First-principles data

CrFeO3 in R-3, titanium atom occupying a chromium lattice site (Ti_Cr), site fraction 1/8 / DFT (PBEsol) / calculated HOMO-LUMO gap 0.000 eV
NaH in Fm-3m / r2SCAN+D3(BJ)-ATM / V/N 13 A^3/atom [observed: volume 14.53 Å³/atom (diffraction)]
ordered Sn0.5Ge2.5N4 in Pm / PET-OMat-S+D3(BJ) (machine-learned potential) / V/N 13 A^3/atom
Ba2ZrTiO6 in Fm-3m / r2SCAN meta-GGA / V/N 14 A^3/atom
PdTeSe in P3m1, neutral hydrogen interstitial (H_i), vs. pure elements, 27 atoms/cell / PET-MAD-S 1.6 (machine-learned potential) / formation energy E_f 0.7 eV
Li, (110) film, approx. thickness 10 Å, Pb instead of the outermost Li / RPBE / work function 4.2 eV
CuPt-type In0.5Al0.5P, tin atom occupying an aluminum lattice site (Sn_Al), 25% Sn substitution / DFT (PBEsol) / lattice parameter a 4.076 Å / c-axis length 19.54 Å / ⟨d⟩ from the doped site to its 4 NNs 2.592 Å / per-atom volume change ΔV/V_0 3.139 %
Ca2NH in P-3m1 / DFT (PBEsol) / V/N 16 A^3/atom [observed: Ca2NH (Fd-3m): volume 16.28 Å³/atom (293 K, diffraction)]
PdSn4 in Ccce, (001) surface, 6.4 Å film / r2SCAN meta-GGA / density of states within about 0.2 eV of the Fermi energy 0.442 states/eV per atom
GaAl4As3Sb2(11-20) in R3m, slab thickness = 8.4 Å / DFT-LDA (remark: doubtful: it includes the strain energy of another functional's geometry) / surface energy 0.7 J m-2
Si5C in Imm2, neutral fluorine interstitial (F_i), cell size N_atoms = 30 / PBE+D3(BJ) / density of states within about 0.4 eV of the Fermi energy 0.114 states/eV per atom
GeSc2SeTe3 in Imm2, (100) surface, 5.8 Å film / DFT (PBE) / average nearest-neighbor distance ⟨d_NN⟩ 2.706 Å / film thickness measured between the outermost atomic centers 3.919 Å / shortest interatomic contact 2.523 Å